First-principles data

compound & space group & system & theory & remark & result & experimental value \\
\hline
Sr$_2$ZnGe$_3$ & Cm & - & GGA-PBEsol & without LO-TO splitting & highest zone-center phonon 204 cm⁻¹ & - \\
TaAu & P4/mmm & - & RPA@r2SCAN & - & formation energy -0.01 eV per atom & - \\
TaZn$_5$ & P$\bar{6}$2m & - & GGA-PBEsol & - & resistivity times mean free path, ρλ (in the basal plane) 10.74 10⁻¹⁶ Ω m²; resistivity times mean free path, ρλ (along c) 22.31 10⁻¹⁶ Ω m²; Poisson's ratio (Hill average) 0.294; longitudinal speed of sound in a polycrystal 4.519 km/s; transverse speed of sound in a polycrystal 2.440 km/s; elastic Debye temperature 333.1 K & - \\
rutile VO2 & P42/mnm & - & GGA-PBEsol & - & volume 9.6 Å³ per atom & volume = 9.77 Å³/atom (diffraction) \\
magnesium fluorozirconate & C2/m & - & r2SCAN meta-GGA & without LO-TO splitting & highest zone-center phonon 656 cm⁻¹ & - \\
LaPdSi & I4$_1$md & uniaxially strained by +1.5% along [110] & GGA-PBEsol & - & density of states within about 0.2 eV of the Fermi level 0.630 states/eV per atom; energy relative to the unstrained cell 1.308 meV/atom; uniaxial stress, positive in tension 1.311 GPa & - \\
L10 VPt & - & uniaxially strained by +2% along [001] & GGA-PBEsol & - & lowest optical phonon at the zone centre (negative if imaginary) 166.5 cm⁻¹ & - \\
HfNi$_4$Pt & F$\bar{4}$3m & - & GGA-PBEsol & - & lowest optical phonon at the zone centre (negative if imaginary) 124.6 cm⁻¹ & - \\
ZrTaNbRu$_3$ & P4mm & - & HSE06 hybrid DFT & - & calculated band gap 0.00 eV & - \\
ZrNi2Al & P63/mmc & - & GGA-PBEsol & - & elastic constant C33 253.1 GPa; elastic constant C44 63.11 GPa; Poisson's ratio (Hill average) 0.318; longitudinal speed of sound in a polycrystal 6.068 km/s; transverse speed of sound in a polycrystal 3.136 km/s; elastic Debye temperature 431.1 K & ZrNi2Al (Heusler, Fm-3m): Debye temperature = 276 K \\
NbVAu$_2$ & P4/mmm & +1.5% biaxial strain parallel to (110) & HSE06 hybrid DFT & - & volume 16.4 Å³ per atom & - \\
AlBN$_2$ & Pm & +2.4% biaxial strain parallel to (100) & DD-PBE0 & - & calculated smallest direct gap 5.053 eV & - \\